Computed values

When ordered Hg₀.₂₅Zn₀.₇₅Se₀.₅Te₀.₅ (Cm, No. 8) is calculated with HSE06, the heat of formation is -0.60 eV atom⁻¹.
We ran r²SCAN on Pd3Au (I4/mmm) and found that its lattice parameter a is 3.963 Å, its cell length c is 7.921 Å, its calculated density is 13.78 g/cm^3, its mean NN distance is 2.801 Å, its shortest Au–neighbor distance in the first coordination shell is 2.801 Å and its longest Au–neighbour distance in the first coordination sphere is 2.802 Å.
We ran r²SCAN on GaAl4BP6 (Cm) (remark: without LO-TO splitting) and found that its highest phonon wavenumber at q = 0 (without LO–TO splitting) is 655 cm^-1.
When Ti2HfZn (I4/mmm) is calculated with PET-OMat-S (machine-learned potential), the shear modulus (VRH average) is 42.23 GPa, the Young's modulus (Voigt–Reuss–Hill average) is 111.2 GPa, the C11 is 140.8 GPa, the C12 is 108.4 GPa, the C13 is 71.80 GPa and the C33 is 133.1 GPa.
When MgAg2Cu (I4/mmm) (+2.4% biaxial strain in the (110) plane, other dimensions held) is calculated with LDA, the mean density of states in a window of roughly ±0.2 eV centred on EF is 0.293 states/eV per atom, the mean magnitude of the group velocity on the Fermi surface is 12.10 10⁵ m/s, the energy relative to the unstrained structure is 12.35 meV atom⁻¹ and the average in-plane stress (σxx + σyy)/2 (tensile > 0) is 5.334 GPa.
When ordered Rb₀.₅K₀.₅TlBr₁.₅Cl₀.₅ (Pm, No. 6) is calculated with PBEsol, the aggregate shear-wave velocity VS is 1.260 km s⁻¹ and the Debye characteristic temperature from elastic data is 127.8 K.
When Bi2InTeSe3Cl (Cm) is calculated with r²SCAN (remark: doubtful: the cell and its end members may not have kept one structure), the energy of mixing ΔE_mix (reference states: Bi₂InSe₄Cl and Bi₂InTe₄Cl, both in space group C2/m) is -1.790 meV atom⁻¹.
When Nb₅Cr (Cmmm, No. 65) is calculated with HSE12s, the mean density of states in a window of roughly ±0.2 eV centred on EF is 0.982 states/eV per atom.
When CuAuIn₂ (P4/mmm, No. 123) (at a pressure of 10 GPa) is calculated with HSE06 (remark: without LO-TO splitting), the highest phonon wavenumber at q = 0 (without LO–TO splitting) is 228 cm^-1.
We ran PET-OMat-S (machine-learned potential) on MgScCuAg₃ (R3m, No. 160) and found that its shear modulus (VRH average) is 30.11 GPa, its Young's modulus (Voigt–Reuss–Hill average) is 80.23 GPa, its highest Gamma-point phonon wavenumber of the calculated cell is 259.6 cm^-1, its energy of mixing ΔE_mix (reference states: MgScCu₄ and MgScAg₄, both in space group F4̄3m) is 19.71 meV atom⁻¹, its polycrystalline Poisson's ratio ν (Hill average) is 0.332 and its longitudinal acoustic velocity (polycrystalline average) is 4.175 km s⁻¹.
When WC-type MoN ([112̄0]–[0001] shear strain: +1.2%) is calculated with LDA (remark: without LO-TO splitting), the highest phonon wavenumber at q = 0 (without LO–TO splitting) is 543 cm^-1.
We ran vdW-DF2 on PbS₂ (Pnnm, No. 58) and found that its volume is 30.7 Å³ per atom.
We ran LDA on thortveitite-type Sc₂Ge₂O₇ ((100)-plane biaxial strain: +1.5%) and found that its calculated Eg (direct) is 4.323 eV.
When Mg₂ZnO₃ (Immm, No. 71) is calculated with PET-OMat-S (machine-learned potential), the volume is 9.8 Å³ per atom.
When Ba₂Zn₂SiAl (P6̄m2, No. 187) is calculated with PBEsol+D3, the calculated bandgap is 0.00 eV.
Experimentally, unstrained MgGeO3 (Pbca) has an optical gap of 5.68 eV (polycrystal, 295 K, diffuse reflectance). When ilmenite-type MgGeO₃ (R3̄, No. 148) ((101̄0)-plane biaxial strain: -1.5%) is calculated with ωB97X, the calculated bandgap is 11.39 eV.